Computed values

HfCoGa (P-62m, no. 189)
functional: r²SCAN
calculated band gap: 0.00 eV

GeAs (C2/m, no. 12)
functional: r²SCAN
density: 4.50 g/cm³
energy above competing phases: 13 meV/atom
cohesive energy: 3.42 eV/atom
experiment: GeAs (tetragonal high-pressure phase (distorted NaCl), quenched, I4mm): density 6.1 g/cm³ (X-ray density)

Zn12As7Te2 (C2/m), interstitial Zn
functional: r²SCAN
binding energy of one added Zn atom: 0.14 eV
voltage for one added Zn atom: 0.07 V
volume that one added Zn atom takes up: 24.9 Å³
change of the cell's net moment with one Zn atom added: 0.00 μB

LiSbO3 (Pnna, no. 52)
functional: r²SCAN
hole self-trapping energy: 0.62 eV
depth of the self-trapped hole's level: 1.88 eV

Ba2Sr6YbS9 (P-31m)
functional: r2SCANh
calculated band gap: 0.83 eV

Li2Ca11Mg21Pd2O36 (Cm, no. 8)
functional: PBE0
remark: the magnetic order is undecided
largest atomic moment: 0.54 μB
magnetisation: 0.00 T
lead of parallel spins over the best other order: -2 meV per magnetic atom

MnV2O7 (Pa-3, no. 205)
functional: r2SCAN+U
formation energy: -2.12 eV per atom

GdSb8(BF3)2(BF4)5F38 (Cm, no. 8)
functional: r2SCAN+rVV10
remark: the magnetic order is undecided
net magnetic moment: 0.09 μB per atom

ScIn3O6 (Ia-3, no. 206)
functional: r²SCAN
volume: 12.8 Å³ per atom

Mn3SnBi (R-3m, no. 166)
functional: r²SCAN
bulk modulus: 46 GPa

LaC6 (P63/mmc)
functional: GGA-PBEsol
shear modulus: 119 GPa
Young's modulus: 297 GPa

GaVI2Cl (Cmcm, no. 63)
functional: r2SCAN+rVV10
volume: 28.6 Å³ per atom

C54 TiGe2(100)
functional: LDA
surface energy: 1.65 J/m²

WN2 (P-6m2, no. 187)
functional: r²SCAN
volume: 9.5 Å³ per atom
experiment: WN2 (R-3m): volume 13.18 Å³/atom (diffraction)

AgCr2F7 (C2/c, no. 15)
functional: r²SCAN
largest atomic moment: 2.35 μB
magnetisation: 0.00 T
lead of parallel spins over the best other order: -8 meV per magnetic atom

Si3C2N6 (R-3c, no. 167)
functional: a calculation of effective masses (r2SCAN on HSE06's structure, without spin-orbit coupling)
distance from the electrons' edge to the other spin's: 0.00 eV
electrons' distance to the next band at their edge: 0.02 eV
holes' least distance to the next band, among the states near their edge: 1.28 eV
hole mass in the lightest direction: 0.91 mₑ
hole mass in the heaviest direction: 2.75 mₑ
distance from the holes' edge to the other spin's: 0.00 eV

MnFeCo2 (Fm-3m)
functional: r²SCAN
root-mean-square Fermi velocity: 3.26 10⁵ m/s
plasma frequency along a: 3.22 eV
plasma frequency along b: 3.22 eV
plasma frequency along c: 3.22 eV

CaPdGe3(210) (Pm-3n, no. 223)
functional: r²SCAN
surface energy: 0.69 J/m²

Sn3Te (P4/mmm)
functional: r2SCAN+rVV10
density: 6.81 g/cm³
energy above competing phases: 67 meV/atom
cohesive energy: 3.30 eV/atom
states at Fermi level: 0.37 per eV per atom

Y26Ni5Co9Si13I25 (R3)
functional: r²SCAN
density: 5.09 g/cm³
energy above competing phases: 32 meV/atom
cohesive energy: 4.53 eV/atom
states at Fermi level: 0.32 per eV per atom

Cu2AuBe2 (I4/mmm, no. 139)
functional: r²SCAN
net magnetic moment: 0.00 μB per atom

Cu3TaSe2S2 (Pmn2_1, no. 31)
functional: HSE
calculated band gap: 1.57 eV

LiCuSiS3 (Cc), (010) surface
functional: HSE06, as a correction to r2SCAN+rVV10
remark: a learned potential puts a cut that couldn't be used 0.12 J/m² lower
ionisation energy by HSE06: 6.00 eV
electron affinity by HSE06: 2.94 eV

MgZn3(NH2)4F4 (P1, no. 1)
functional: HSE
calculated least direct gap: 4.98 eV
density: 2.51 g/cm³
energy above competing phases: 49 meV/atom